{"compound": "tetragonal Au1 In2", "space_group": "I4/mmm", "method": "DFT (PBE)", "formation energy per atom [eV/atom]": -0.1, "measured": "Au1 In2 (Fm-3m): formation enthalpy -18 kcal/mol (298.15 K)"}
{"compound": "monoclinic Ge3 N8 Si3", "space_group": "Cc", "system": "(001) in-plane biaxial strain of +2.4%", "method": "DFT (PBE)", "lattice parameter a [Å]": 8.246, "b-axis lattice constant [Å]": 14.24, "c-axis length [Å]": 5.756, "density ρ [g cm⁻³]": 4.071, "average nearest-neighbor distance ⟨dNN⟩ [Å]": 1.788, "shortest N nearest-neighbour distance [Å]": 1.756}
{"compound": "orthorhombic C3 Si7", "space_group": "Imm2", "system": "4 GPa", "method": "GFN1-xTB (tight binding)", "density of electronic states g(E) within roughly 0.2 eV on either side of the Fermi level [states/eV per atom]": 0.254}
{"compound": "TiNiSi2", "space_group": "P4/mmm", "system": "-1% biaxial strain in the (001) plane", "method": "DFT (PBE)", "density of electronic states g(E) within roughly 0.2 eV on either side of the Fermi level [states/eV per atom]": 0.495, "mean Fermi speed [10⁵ m/s]": 4.173, "energy difference ΔE with respect to the unstrained lattice [meV per atom]": 2.339, "mean in-plane stress (negative in compression) [GPa]": -2.792}
{"compound": "L12 Pt3In", "space_group": "Pm-3m", "method": "LAK", "density of electronic states g(E) within roughly 0.2 eV on either side of the Fermi level [states/eV per atom]": 0.761, "mean Fermi speed [10⁵ m/s]": 4.023}
{"compound": "rhombohedral Al3 As2 In1 P2", "space_group": "R3m", "system": "4 GPa", "method": "GFN1-xTB (tight binding)", "average volume per atom [Å^3/atom]": 21}
{"compound": "Cu2NiSn", "space_group": "Amm2", "system": "-2.4% uniaxial strain along [010]", "method": "DFT (PBEsol)", "average volume per atom [Å^3/atom]": 13, "measured": "unstrained Cu2NiSn (Fm-3m): volume 13.26 Å³/atom (diffraction)"}
{"compound": "orthorhombic B2 C1 Ge1 Hg1", "space_group": "Pmn2_1", "method": "DFT (PBEsol)", "formation energy per atom [eV/atom]": 0.5}
{"compound": "hexagonal C2 Ge1 Ti1", "space_group": "P6_3mc", "system": "6 GPa", "method": "DFT (PBE)", "calculated smallest direct gap [eV]": 1.313}
{"compound": "orthorhombic Co3 Pt1 Si4", "space_group": "Amm2", "method": "MACE-MPA-0 (machine-learned potential)", "bulk modulus K [GPa]": 165}
{"compound": "monoclinic Ge1 Pd2 Si1", "space_group": "P2_1", "method": "DFT (PBE)", "density of electronic states g(E) within roughly 0.2 eV on either side of the Fermi level [states/eV per atom]": 0.304}
{"compound": "PdSe", "space_group": "P63mc", "method": "DFT (PBE)", "formation energy per atom [eV/atom]": -0.1}
{"compound": "orthorhombic Pb2 Se2 Te1 Zn1", "space_group": "Immm", "method": "DFT (PBE)", "average volume per atom [Å^3/atom]": 28}
{"compound": "hexagonal Co6 Ta1 W1", "space_group": "P-6m2", "system": "(10-10) in-plane biaxial strain of -2%", "method": "DFT (PBE)", "c-axis length [Å]": 4.042, "density ρ [g cm⁻³]": 13.00, "average nearest-neighbor distance ⟨dNN⟩ [Å]": 2.454, "shortest Ta nearest-neighbour distance [Å]": 2.517, "longest Ta–neighbour distance in the first coordination sphere [Å]": 2.589, "relative change in the (10-10) interplanar spacing [%]": 1.479}
{"compound": "GeZrN2", "space_group": "P-6m2", "method": "DFT (PBEsol)", "remark": "without LO-TO splitting", "maximum zone-center phonon frequency (no LO-TO splitting) [cm^-1]": 552}
{"compound": "monoclinic C3 N4 Zr7", "space_group": "C2/m", "system": "(001) in-plane biaxial strain of +1.6%", "method": "DFT (PBE)", "average volume per atom [Å^3/atom]": 13}
{"compound": "cubic Al1 Mn2 Nb1", "space_group": "Fm-3m", "system": "FM", "method": "DFT (PBE)", "lattice parameter a [Å]": 5.998, "density ρ [g cm⁻³]": 7.073, "average nearest-neighbor distance ⟨dNN⟩ [Å]": 2.597}
{"compound": "cubic I1 Rb1", "space_group": "Pm-3m", "system": "using the KI cell parameters", "method": "DFT-LDA", "calculated smallest direct gap [eV]": 3.644, "measured": "unstrained I1 Rb1 (rocksalt, Fm-3m): band gap 6.1 eV"}
{"compound": "hexagonal As1 I1 Mo1", "space_group": "P-6m2", "method": "rev-vdW-DF2", "lattice parameter a [Å]": 3.410, "c-axis length [Å]": 12.88, "density ρ [g cm⁻³]": 7.625, "average nearest-neighbor distance ⟨dNN⟩ [Å]": 2.682}
{"compound": "trigonal C1 N1 Ta1 Zr1", "space_group": "P3m1", "system": "under uniaxial strain of +2.4% in the [1-100] direction", "method": "DFT (PBE)", "density of electronic states g(E) within roughly 0.2 eV on either side of the Fermi level [states/eV per atom]": 0.738, "mean Fermi speed [10⁵ m/s]": 2.913, "energy difference ΔE with respect to the unstrained lattice [meV per atom]": 8.292, "σ_uniaxial (tensile > 0) [GPa]": 9.407}
{"compound": "AlB3N4", "space_group": "P3m1", "system": "+1% biaxial strain in the (11-20) plane", "method": "GFN1-xTB (tight binding)", "average volume per atom [Å^3/atom]": 7}
{"compound": "hexagonal S2 Sn1", "space_group": "P6_3/mmc", "method": "PBE+D3", "energy per atom referenced to the Fd-3m structure [meV per atom]": 280.2}
{"compound": "monoclinic Bi4 S5 Se1", "space_group": "P2_1/m", "method": "DFT (PBE)", "average volume per atom [Å^3/atom]": 27}
{"compound": "rhombohedral C1 Nb1 Si1 Ta1", "space_group": "R3m", "method": "DFT (PBE)", "formation energy per atom [eV/atom]": -0.4}
{"compound": "monoclinic Al1 As3 Ga3 Sb1", "space_group": "Cm", "system": "under uniaxial strain of +1.6% in the [001] direction", "method": "HSE06@PBE", "calculated band-gap energy [eV]": 0.9}
{"compound": "monoclinic C1 N2 Ta2 V1", "space_group": "Pm", "method": "MACE-MPA-0 (machine-learned potential)", "average volume per atom [Å^3/atom]": 11}
{"compound": "rhombohedral Al2 As3 Ga2 P1", "space_group": "R3m", "method": "DFT (PBEsol)", "formation energy per atom [eV/atom]": -0.4}
{"compound": "rock-salt PbTe", "space_group": "Fm-3m", "system": "-2% biaxial strain in the (001) plane", "method": "DFT (PBEsol)", "energy difference ΔE with respect to the unstrained lattice [meV per atom]": 11.81, "mean in-plane stress (negative in compression) [GPa]": -2.985}
{"compound": "In2AlN3", "space_group": "P-3m1", "method": "HSE06@PBE", "calculated band-gap energy [eV]": 1.9}
{"compound": "orthorhombic Al1 In1 Mg1 O4", "space_group": "Imma", "method": "SevenNet-0+D3(BJ) (machine-learned potential)", "bulk modulus K [GPa]": 154}
{"compound": "cubic Ge5 N8 Si1", "space_group": "F-43m", "method": "DFT-LDA", "average volume per atom [Å^3/atom]": 10}
{"compound": "K2NiF4-type Sr2RuO4", "system": "(001) in-plane biaxial strain of -1.5%", "method": "DFT (PBEsol)", "relative change in the (001) interplanar spacing [%]": 0.877}